Simulation summary

Cd4MgSTe4 (space group R3m) by PET-MAD-S 1.6+D3(BJ) (machine-learned potential) → Voigt–Reuss–Hill shear modulus 12.52 GPa, Hill Young's modulus E_H 34.16 GPa, elastic stiffness constant C11 62.33 GPa, elastic stiffness constant C12 32.19 GPa, elastic stiffness constant C13 29.54 GPa, elastic stiffness constant C33 70.73 GPa
SrZnSi (space group P6_3/mmc, #194) by DFT (PBEsol) → volume 23 Å³ per atom
HfTaSi (space group Ima2, #46) by r2SCAN meta-GGA → electronic DOS in a window of about ±0.2 eV centered on the Fermi energy 0.498 states/eV per atom, Drude plasma energy ħω_p averaged over directions 4.024 eV, directionally averaged resistivity–mean free path product 14.29 10⁻¹⁶ Ω m², energy relative to the P4/nmm phase 12.26 meV atom⁻¹
SiP (space group R-3m, #166) by HSE06+D3(BJ) → calculated electronic band gap 1.1 eV [measured: SiP (Cmc21): band gap = 1.71 eV]
YbNi2Si2 (space group I4/mmm, #139) by HSE06 hybrid DFT → formation enthalpy -0.6 eV atom⁻¹
inverse spinel Mg2SnO4 (space group Imma, #74) by r2SCAN meta-GGA → theoretical density 4.763 g/cm³, mean NN distance 2.017 Å, length of lattice vector a 6.040 Å, b-axis length 6.218 Å, length of lattice vector c 8.589 Å, closest interatomic contact involving tin 2.034 Å [measured: Mg2SnO4 (Fd-3m): density = 4.74 g/cm³]
CrNbC2 (space group Pmm2, #25) by DFT (PBEsol) → calculated electronic band gap 0.0 eV
Sn3Si7 (space group I-4m2, #119), -1.5% isotropic strain within the (001) plane by r2SCAN meta-GGA → strain along the (001) plane normal 1.226 %
CsFeF6 (space group R-3m, #166) by B3LYP → Voigt–Reuss–Hill shear modulus 5.01 GPa, Hill Young's modulus E_H 13.09 GPa, elastic stiffness constant C11 19.38 GPa, elastic stiffness constant C12 8.52 GPa, elastic stiffness constant C13 5.51 GPa, elastic stiffness constant C33 23.32 GPa
Li5AgIn2Al4Se12 (space group I-4, #82) by DFT (PBEsol) → volume 24 Å³ per atom
double perovskite Ba2HoSbO6 by rVV10+U (remark: not the ground state; doubtful: the run may have ended in a false, metastable or unconverged electronic or spin state) → maximum local spin moment 3.804 Bohr magnetons
Nb3MoAl2C2 (space group P3m1, #156) by HSE06 hybrid DFT → calculated electronic band gap 0.0 eV
MgNb2Ni3 (space group P4/mmm), +1.6% biaxial strain in the (001) plane, other dimensions held by PET-OMAD-S (machine-learned potential) → strain energy 6.317 meV atom⁻¹, half-trace of the in-plane stress tensor (compression negative) 4.474 GPa
CaPS3 (space group R-3, #148) by HSE06+D3 → calculated electronic band gap 3.9 eV
RbRhTe2 (space group R3m, #160) by MS1 → conduction-band effective mass 0.26 m_e
AuSn (space group Fm-3m, #225) by PET-OMAD-S (machine-learned potential) → formation enthalpy -0.1 eV atom⁻¹ [measured: AuSn (hexagonal, P63/mmc): formation enthalpy = -30.5 kJ/mol (298 K)]
PtSb2 (space group Pnnm, #58) by HSE06 hybrid DFT → volume 23 Å³ per atom [measured: PtSb2 (Pa-3): volume = 22.28 Å³/atom (diffraction)]
MgCd3 (space group Pm-3m) by WC → electronic DOS in a window of about ±0.2 eV centered on the Fermi energy 0.378 states/eV per atom, Fermi-surface average of v_F 12.41 10⁵ m/s
V5Al (space group Cmmm, #65), at 10 gigapascals by HSE06 hybrid DFT → volume 13 Å³ per atom
zinc-blende MgSe (space group F-43m, #216), +2.25% biaxial strain in (111), no Poisson relaxation by G0W0+BSE → n_BSE(589 nm) 2.234 [measured: unstrained MgSe (rock salt, Fm-3m): refractive index = 2.44 (at 589 nm)]
NbPt3 (space group Pm-3m, #221) by PET-OMAD-S (machine-learned potential) → volume 15 Å³ per atom [measured: NbPt3 (P21/m): volume = 15.35 Å³/atom (diffraction)]
Mn3FeB4 (space group Pm, #6) by DFT (PBEsol) → volume 8 Å³ per atom
TaRh5 (space group P-62m) by r2SCAN meta-GGA → resistivity ρ at 300 K 32 uOhm cm
Li2AgCu2 (space group I4/mmm, #139) by DFT (PBEsol) (remark: doubtful: the cell and its end members may not have kept one structure) → energy of mixing ΔE_mix (reference states: Ag3Cu2 and Li3Cu2, both in space group I4/mmm) -72.63 meV atom⁻¹
kesterite Cu2ZnSnS4 by HSE06 hybrid DFT → calculated electronic band gap 1.3 eV
Pd4Ag3Au (space group R-3m, #166) by SevenNet-l3i5 (machine-learned potential) → formation enthalpy -0.1 eV atom⁻¹
SbAsN2O2 (space group P1, #1) by optB86b-vdW → energy of mixing ΔE_mix (reference states: SbNO and AsNO, both in space group Cc) -9.812 meV atom⁻¹
In4AlPAs4 (space group R3m, #160), uniaxial [11-20] strain of -1% by PBEsol0 → calculated electronic band gap 1.6 eV
SrYRu2Si2 (space group P4mm) by r2SCAN+SOC → calculated electronic band gap 0.0 eV
PtNi5 (space group P-6m2, #187) by PET-OMat-S (machine-learned potential) → lowest Γ-point phonon frequency excluding acoustic modes (imaginary reported as negative) 50.29 cm^-1
KCoTe2 (space group R3m, #160), constrained to the KCoSe2 lattice by r2SCAN meta-GGA → electronic DOS in a window of about ±0.2 eV centered on the Fermi energy 0.256 states/eV per atom, Fermi-surface average of v_F 2.198 10⁵ m/s
InAlBAs3 (space group Pmn2_1, #31) by r2SCAN meta-GGA → lowest Γ-point phonon frequency excluding acoustic modes (imaginary reported as negative) 51.84 cm^-1, mean κ_lat (T = 300 K) 16.17 W/mK, κ_l,avg (300 K, no isotope scattering) 16.24 W/mK